First-principles data

Calculations on HgZnSSe [P3m1] with r²SCAN+rVV10 yield a calculated maximum bandgap in the neighbourhood of the Fermi energy of 0.251 eV and a calculated energy gap between occupied and unoccupied states of 0.251 eV.
Experimentally, Ba2ZrTiO6 (alloy, Pm-3m) has a band gap of 3.3 eV (diffuse reflectance). Calculations on Ba₂ZrTiO₆ [#99] with LDA yield a calculated maximum bandgap in the neighbourhood of the Fermi energy of 2.428 eV and a calculated energy gap between occupied and unoccupied states of 2.428 eV.
Calculations on BaSrZrGeO₆ [#216] with WC yield a calculated maximum bandgap in the neighbourhood of the Fermi energy of 3.925 eV and a calculated energy gap between occupied and unoccupied states of 3.925 eV.
With PBE, we obtain for SiGe₂N₄ [#11] a calculated maximum bandgap in the neighbourhood of the Fermi energy of 2.788 eV and a calculated energy gap between occupied and unoccupied states of 2.788 eV.
With PBE, we obtain for an ultrathin sheet of HfZrPtS₆ a calculated maximum bandgap in the neighbourhood of the Fermi energy of 1.385 eV and a calculated energy gap between occupied and unoccupied states of 1.385 eV.
Calculations on Al₅GaN₆ [#157] with HSE06@PBE yield a calculated maximum bandgap in the neighbourhood of the Fermi energy of 5.132 eV and a calculated energy gap between occupied and unoccupied states of 5.132 eV.
In experiments on undoped SnS1.25Se0.75 (alloy, P-3m1), the optical gap is 1.71 eV (300 K, piezoreflectance). Calculations on a Bi-for-Sn substitution (next to 3 S and 3 Se) in ordered SnS₁.₂₅Se₀.₇₅ [#160] (1 in 8) with PBEsol+D3(BJ) yield a calculated maximum bandgap in the neighbourhood of the Fermi energy of 0.356 eV and a calculated energy gap between occupied and unoccupied states of 0.000 eV.
As measured, undoped Li3Sb (β, Fm-3m) has a band gap of 1.25 eV. With mBJ, we obtain for a Pb-for-Li substitution (next to 8 Li) in lithium antimonide [#225] (16.7% Pb) a calculated maximum bandgap in the neighbourhood of the Fermi energy of 0.395 eV and a calculated energy gap between occupied and unoccupied states of 0.000 eV.